Pa3BrO8 in C2/m was studied in r²SCAN+rVV10, where its cell volume per atom equals 15.3 Å^3/atom.
Hf$_{13}$C$_{8}$P$_{3}$S$_{3}$ in P3m1 was studied in r²SCAN, where its cell volume per atom equals 15.1 Å^3/atom.
ordered Cs$_{0.5}$Li$_{0.5}$BC$_{7}$ in Amm2 was studied in r²SCAN, where its cell volume per atom equals 12.1 Å^3/atom.
VRu$_{3}$Ir$_{2}$ in Cmcm was studied in r²SCAN, where its cell volume per atom equals 13.6 Å^3/atom.
Within r²SCAN, Sr2RuO4 in Pbam is found to have a cell volume per atom of 14.0 Å^3/atom. In the lab, Sr2RuO4 (I4/mmm) shows a volume of 13.56 Å³/atom (diffraction).
Within r²SCAN, Pt3AsSe5 in P31m is found to have a cell volume per atom of 20.6 Å^3/atom.
Within r²SCAN, Zr$_{4}$NbHgCdTlB$_{8}$ in P31m is found to have a cell volume per atom of 13.2 Å^3/atom.
Within r²SCAN+rVV10, NaCaAlH$_{2}$F$_{4}$ in P321 is found to have a cell volume per atom of 12.4 Å^3/atom.
Within HSE06+D3, HgCd4S5 in R3m is found to have a cell volume per atom of 24.6 Å^3/atom.
PtGe2Si3As2 in P-1 was studied in r²SCAN+rVV10, where its cell volume per atom equals 19.1 Å^3/atom.
PbSnSb$_{2}$Te$_{2}$ in P3m1 was studied in r²SCAN+rVV10, where its cell volume per atom equals 32.7 Å^3/atom.
Within r²SCAN, BaLu2Te4 in Pnma is found to have a cell volume per atom of 34.5 Å^3/atom. When BaLu2Te4 (Pnma) is measured, the volume is 33.78 Å³/atom (293 K, diffraction).
Ag$_{2}$FeS$_{3}$ in Cc was studied in r²SCAN, where its cell volume per atom equals 21.4 Å^3/atom.
indium monosulfide (InS) in P$\bar{6}$m2 was studied in rev-vdW-DF2, where its cell volume per atom equals 26.6 Å^3/atom. Measurements on InS (Pnnm) find a volume of 23.29 Å³/atom (diffraction).
Within r²SCAN, Mn$_{4}$Rh$_{3}$Te$_{4}$ in Pmm2 is found to have a cell volume per atom of 21.4 Å^3/atom.
Within r²SCAN, LaPaTiN$_{3}$ in Imm2 is found to have a cell volume per atom of 14.6 Å^3/atom.